formula & space group & case & functional & remark & result & experiment \\
\hline
La3 Sc1 & Imm2 & (100) surface, film thickness 3.6 Å & r²SCAN+D3(BJ)-ATM & - & work function φ 2.63 eV & - \\
C1 Ni8 O1 & P4/mmm & neutral point defect B$_\text{i}$, 40-site supercell & r2SCAN & - & total spin magnetic moment of the cell 10.69 Bohr magnetons; maximum local spin moment 0.817 Bohr magnetons & - \\
tin disulfide & - & neutral point defect S$_\text{Sn}$ in a sheet, 36-site supercell & PBE+D3 & - & E$_{vac}$ − E$_{CBM}$ 5.49 eV & - \\
NaCl-type silver chloride & - & point defect Mn$_\text{Ag}$, site fraction 1/16 & PBEsol & doubtful & energy of substitution 0.32 eV & - \\
A-lanthanum oxide & - & (0001) surface, film thickness 12.1 Å & LDA & - & E$_{vac}$ − E$_{CBM}$ 1.86 eV & La2O3 (P-3m1): electron affinity = 1.9 eV \\
Ta2Ga3 & - & (100) film, about 10 Å thick ({310} on the underlying cubic axes), with In for the outermost Ga & PBEsol & - & theoretical band gap 0.00 eV & - \\
alpha-ZrSi & Pnma & (001) surface, 10.6 Å film & PBE & - & electronic density of states near the Fermi level (within about 0.2 eV) 0.688 states/eV per atom & - \\
In1 Sb1 Se1 Te2 & R3m & ultrathin sheet, 2L & PET-OMat-S+D3(BJ) (machine-learned potential) & - & cleaving energy 0.42 J/m² & - \\
cubic germanium telluride & Fm-3m & (100) surface, film thickness 12.0 Å & PBEsol & - & surface energy per unit area 0.22 J/m² & - \\
Br1 Fe2 P1 & P4mm & ultrathin sheet, 3L & rev-vdW-DF2 & - & mean nearest-neighbour distance 2.346 Å; z$_{max}$ − z$_{min}$ of the atomic positions 14.96 Å; average interlayer spacing 5.808 Å & - \\
tetragonal Ba122 & I4/mmm & - & PBE & doubtful & length of lattice vector a 3.964 Å; cell parameter along the c axis 12.58 Å; crystallographic density D$_{x}$ 6.701 g/cc; mean nearest-neighbour distance 2.538 Å; shortest interatomic contact 2.320 Å & a = 3.963, c = 13.022 Å (powder XRD) \\
niobium digermanide & I4/mmm & (001) surface, film thickness 17.0 Å & r2SCAN & - & work function φ 4.22 eV & - \\
C5 Hf2 Ta3 & C2/m & neutral point defect Va$_\text{Ta}$ (site 2 of 2), 30-site supercell, all Δμ = 0 relative to the elemental phases & PET-OMat-S (machine-learned potential) & - & E$_{f}$ 5.03 eV & - \\
O6 Sr2 Ti1 Zr1 & I4/m & (100) surface, film thickness 8.5 Å & vdW-DF-C09 & - & theoretical direct band gap 2.857 eV & - \\
N3 Nb1 Ta2 & P-62m & (10-10) surface, film thickness 4.5 Å & PBEsol & - & mean nearest-neighbour distance 2.003 Å; height difference between the highest and lowest nuclei in the film 3.427 Å; shortest interatomic contact 1.990 Å & - \\
ZB gallium arsenide & - & (110) surface, film thickness 8.1 Å & PBE & - & surface energy per unit area 0.56 J/m² & surface energy = 0.86 J/m² (zinc-blende, (110) face) \\
Ge2 S1 Se1 & - & point defect P$_\text{S}$ in a sheet, biaxial strain ε$_{∥}$ = -1.2%, P doping level 12.5% & PBE & - & work function φ 4.77 eV & - \\
C54 titanium disilicide & - & (010) surface, film thickness 4.1 Å & PBE & - & surface energy per unit area 1.90 J/m² & - \\
Ga4Se3S & P3m1 & neutral S vacancy, 32-atom cell, from the pure elements & PET-OMat-S+D3(BJ) (machine-learned potential) & - & E$_{f}$ 3.24 eV & - \\
Mg1 O3 Sn2 & P2$_{1}$/m & - & PBE & - & shortest interatomic contact 1.986 Å & - \\
Al1 Ga2 In1 Sb4 & Cm & - & r2SCAN & - & length of lattice vector a 14.65 Å; length of lattice vector b 4.416 Å; cell parameter along the c axis 7.666 Å; crystallographic density D$_{x}$ 5.223 g/cc; mean nearest-neighbour distance 2.677 Å; lattice parameter β (conventional cell) 99.96 deg & - \\
lead selenide & Cmcm & ultrathin sheet, 3L & rev-vdW-DF2 & - & theoretical direct band gap 0.971 eV & bulk PbSe (rocksalt, Fm-3m): smallest direct gap = 0.29 eV (300 K, direct) \\
HgZnSSe & P3m1 & (11-20) surface, 4.0 Å film & PBEsol & - & E$_{vac}$ − E$_{CBM}$ 3.87 eV & - \\
gadolinium orthogallate & C2/m & (001) surface, film thickness 5.8 Å & PBEsol & - & maximum local spin moment 6.676 Bohr magnetons & - \\
C2 Ta1 Zr1 & R-3m & neutral point defect H$_\text{i}$, 28-site supercell, all Δμ = 0 relative to the elemental phases & PBE & doubtful: it includes the strain energy of another functional's geometry & E$_{f}$ 1.45 eV & - \\
titanium dioxide & Pnma & (001) surface, film thickness 9.0 Å & LDA+U & - & ionisation energy 6.62 eV & TiO2 (P42/mnm): ionisation energy = 7.36 eV (single crystal, (001) face, photoelectron spectroscopy) \\
Al2 Ga1 N6 Sc2 Y1 & C2 & - & LDA & - & CBM effective mass 0.41 mₑ & - \\
As1 Ga1 In2 Sb2 & Imm2 & (010) surface, film thickness 13.5 Å & HSE06 & - & E$_{vac}$ − E$_{CBM}$ 4.30 eV & - \\
Nb1 Ta1 & - & slab cut parallel to the (100) plane, around 10 Å thick, {100} surface in the parent cubic setting, substitutional Ti on the outermost Nb sites & PBEsol & - & electronic density of states near the Fermi level (within about 0.2 eV) 0.965 states/eV per atom & - \\
PtNi2 & P21/m & - & PBE & - & net magnetic moment μ 0.59 μB per atom & - \\
Hf1 O6 Pb2 Ti1 & I4/m & - & LDA & - & ω$_{max}$(Γ) of the simulation cell 821.8 cm^-1; m$_{h}$* (harmonic average over directions) 0.641 mₑ & - \\
InAl5N6 & Cm & - & PBEsol & - & formation enthalpy -1.18 eV per atom & - \\